First-principles data

monoclinic ordered Si₀.₇₅Ge₀.₂₅O₂ in C2, no. 5 was studied in r²SCAN, where its hole eff. mass (directional harmonic avg.) equals 2.380 m_0. Within r²SCAN, monoclinic Ag1 Hg1 Pd2 in C2/m, no. 12 ((010)-plane biaxial strain: +1%) is found to have a total DOS at the Fermi energy of 0.433 states/eV per atom, a strain energy of 1.783 meV/atom and a mean in-plane stress (negative in compression) of 1.854 GPa. Within PBE, trigonal Cu1 K1 O6 Se1 in P312, no. 149 (at 12 gigapascals) is found to have a volume of 12 Å³/atom. Within MACE-MPA-0 (machine-learned potential), AlC in P63/mmc is found to have a lowest zone-center optical phonon frequency (negative if imaginary) of 129.3 cm⁻¹. orthorhombic O2 Si1 in Fddd, no. 70 ((001)-plane biaxial strain: +0.5%) was studied in HSE06@PBE, where its calculated lowest direct band-gap energy E_dir equals 7.513 eV. Measurements on unstrained O2 Si1 (P42/mnm) find an optical gap of 8.75 eV (single crystal, 290 K, optical absorption threshold). Within r²SCAN, tetragonal As5 Ta3 in P4/mmm, no. 123 is found to have an electronic density of states near the Fermi level (within about 0.2 eV) of 0.684 states/eV per atom. Within PBE, trigonal Ba1 C1 Cd2 Se1 in P3m1, no. 156 ((0001)-plane biaxial strain: +1%) is found to have a volume of 25 Å³/atom. rhombohedral C3 Ti4 in R3m, no. 160 (uniaxial [0001] strain of +2%) was studied in PBEsol, where its lattice constant a equals 3.054 Å, its c-axis length equals 29.81 Å, its crystal density equals 4.707 g/cc, its average distance from each atom to its closest neighbor equals 2.084 Å, its minimum first-shell distance around C equals 2.047 Å and its longest C bond length in the first coordination shell equals 2.224 Å. orthorhombic Cd2 Te3 Zn1 in Imm2, no. 44 was studied in LDA (remark: without LO-TO splitting), where its ω_max(Γ) equals 185 cm⁻¹. Within PBE, monoclinic ordered Ge₁.₅Si₁.₅N₄ in Cc, no. 9 ((001)-plane biaxial strain: +2.4%) is found to have a volume of 12 Å³/atom. Within r2SCAN+SOC, Cd4S3Se in P3m1 is found to have a calculated VBM–CBM gap of 1.2 eV. Within SevenNet-0 (machine-learned potential), beta-IrTi in Pm-3m, no. 221 (remark: without LO-TO splitting) is found to have an ω_max(Γ) of 140 cm⁻¹. cubic Au1 Cs2 F6 Ni1 in Fm-3m, no. 225 was studied in PBEsol, where its maximum local spin moment equals 1.072 Bohr magnetons. cubic Fe3 Sb1 in Pm-3m, no. 221 was studied in SevenNet-l3i5 (machine-learned potential) (remark: without LO-TO splitting), where its ω_max(Γ) equals 227 cm⁻¹. ZrSi3Ge4 in P3m1 was studied in PBE, where its formation enthalpy equals 0.2 eV per atom. Within HSE06@PBE, monoclinic Nb4 Se15 Ta2 in Cm, no. 8 is found to have a calculated lowest direct band-gap energy E_dir of 1.008 eV. Li2Cr3TeO8 in R-3m (+0.75% biaxial strain in the (10-10) plane) was studied in PBEsol, where its c-axis length equals 15.27 Å, its crystal density equals 4.638 g/cc, its average distance from each atom to its closest neighbor equals 1.993 Å, its minimum first-shell distance around O equals 1.978 Å, its longest O bond length in the first coordination shell equals 2.138 Å and its lattice strain perpendicular to the (10-10) planes equals -0.527 %. monoclinic Cd2 Mg1 Mn1 S4 in Pm, no. 6 was studied in PBEsol, where its net magnetization equals 0.6 μB/atom. HfSnTe4 in P-3m1 was studied in optB88-vdW, where its bulk elastic modulus equals 26 GPa. Within r²SCAN, Ge2Sb2STe4 in Cm is found to have a volume of 31 Å³/atom. Within PBE+SOC, a sheet of CdGeCl6 is found to have a calculated VBM–CBM gap of 2.7 eV. Within LDA, NiTa2O6 in P42/mnm (spins alternating (001) planes) is found to have a maximum local spin moment of 1.468 Bohr magnetons and a total energy minus that of the run with ferromagnetic starting moments of -4.89 meV per Ni atom. Experimentally, NiTa2O6 (tri-rutile, P42/mnm) has an ordered moment of 1.93 μB (for Ni, 2 K, neutron powder diffraction). tetragonal Al1 La2 Ru1 Se6 in P4/mmm, no. 123 was studied in PBEsol (remark: doubtful: it includes the strain energy of another functional's geometry), where its formation enthalpy equals -1.0 eV per atom. Within PBEsol, simple cubic Se (at 4.5 gigapascals) is found to have a crystal density of 6.369 g/cc, an average distance from each atom to its closest neighbor of 2.741 Å and a minimum nearest-neighbour distance for Se of 2.741 Å. Experiment gives Se (phase not stated) at ambient pressure a density of 4.79 g/cm³ (at STP). Within HSE06, FeGaO3 in R32 (remark: not the ground state) is found to have a net magnetization of 1.0 μB/atom. In the lab, FeGaO3 (orthorhombic Pc2_1n, Pna21) shows a saturation moment per atom of 0.09 μB (ceramic, 5 K, vibrating sample magnetometry). Within GFN1-xTB (tight binding), a nanosheet of Nb1 Se4 W1 is found to have an electronic density of states near the Fermi level (within about 0.2 eV) of 0.688 states/eV per atom and an average two-dimensional elastic modulus E_2D of 58.34 N/m. Within LDA, orthorhombic In1 S2 Sb1 Te1 in Imm2, no. 44 is found to have a calculated lowest direct band-gap energy E_dir of 0.231 eV. Within SevenNet-0 (machine-learned potential), orthorhombic Nb2 O6 Zr1 in Immm, no. 71 is found to have a Hill-averaged shear modulus G_H of 64.32 GPa, a Young's modulus (Voigt–Reuss–Hill average) of 174.6 GPa, a Poisson's ratio (Hill) of 0.357, a longitudinal sound velocity v_l (polycrystalline) of 6.760 km/s, a transverse wave speed c_T in a polycrystalline solid of 3.185 km/s and a θ_D from elastic constants of 482.0 K. AuCu3Sn4 in P-3m1 (+3.6% shear strain between [11-20] and [1-100]) was studied in LDA, where its calculated VBM–CBM gap equals 0.0 eV. rhombohedral B2 Cd1 O6 Zr1 in R-3, no. 148 ((0001)-plane biaxial strain: +2%) was studied in PBEsol, where its volume equals 11 Å³/atom. zincblende AlAs in F-43m, no. 216 ((001)-plane biaxial strain: +0.5%) was studied in GFN1-xTB (tight binding), where its volume equals 22 Å³/atom. In the lab, unstrained AlAs (F-43m) shows a volume of 22.67 Å³/atom (diffraction). Within PBE, tetragonal Cu1 N2 Ti1 Tl1 in P-4m2, no. 115 is found to have an electronic density of states near the Fermi level (within about 0.2 eV) of 0.204 states/eV per atom.